{"formula": "MgCdO2", "sg": "R3m", "case": "at 8 GPa", "xc": "DFT (PBEsol)", "remark": "without LO-TO splitting", "top zone-centre optical mode [cm-1]": 619}
{"formula": "LaSnN2I", "sg": "P2_1/m", "case": "at 2 GPa", "xc": "DFT (PBEsol)", "remark": "without LO-TO splitting", "top zone-centre optical mode [cm-1]": 675}
{"formula": "YGa2Ge2", "sg": "I4/mmm", "xc": "DFT (r2SCAN)", "volume [Å^3/atom]": 20.3}
{"formula": "Cu2InScO4", "sg": "P2/m", "case": "on the lattice of Cu2InAlO4", "xc": "DD-PBE0", "theoretical lowest direct bandgap [eV]": 3.383}
{"formula": "Cd3Zn2Se2S2Te", "sg": "Imm2", "xc": "DFT (PBEsol)", "speed of sound (shear waves, polycrystal) [km/s]": 1.928, "Debye temperature from elastic wave velocities [K]": 219.8, "reciprocal of the direction-averaged inverse hole effective mass [mₑ]": 0.510}
{"formula": "TeS", "sg": "P1", "case": "-3% biaxial strain in the (001) plane", "xc": "DFT (PBEsol)", "first-shell Te bond distance (max.) [Å]": 2.585, "perpendicular strain ε⊥ along the (001) normal [%]": 2.037}
{"formula": "A-type Y2O3", "xc": "r²SCAN+D3(BJ)", "lowest zone-centre optic mode frequency (negative when imaginary) [cm-1]": 142.7, "average ε∞": 4.119, "directionally averaged long-wavelength refractive index": 2.030, "signed birefringence (nε − nω)": -0.049, "measured": "Y2O3 (Ia-3): electronic permittivity = 3.64, refractive index = 1.87 (at 5000 nm)"}
{"formula": "SnSTe", "sg": "P6_3mc", "case": "-1% uniaxial strain along [1-100]", "xc": "r²SCAN+D3(BJ)", "remark": "without LO-TO splitting", "top zone-centre optical mode [cm-1]": 289}
{"formula": "Ca3Ag2Al", "sg": "P4/mmm", "xc": "MACE-MPA-0 (machine-learned potential)", "elastic tensor component C44 [GPa]": 25.70, "ν_VRH": 0.248, "polycrystalline P-wave velocity [km/s]": 3.968, "speed of sound (shear waves, polycrystal) [km/s]": 2.295, "Debye temperature from elastic wave velocities [K]": 256.9}
{"formula": "MgO", "sg": "P4_2/mnm", "xc": "hybrid DFT (HSE06)", "heat of formation [eV/atom]": -2.68, "measured": "MgO (Fm-3m): formation enthalpy = -3.118 eV/atom (298 K, Kubaschewski thermochemical tables)"}
{"formula": "F", "sg": "I4/m", "xc": "HSE06+D3", "remark": "doubtful: two programs disagree under rVV10", "theoretical lowest direct bandgap [eV]": 6.670}
{"formula": "ordered Pt5Sn0.5Ge0.5", "sg": "P-1", "xc": "vdW-DF3-opt2", "volume [Å^3/atom]": 15.7}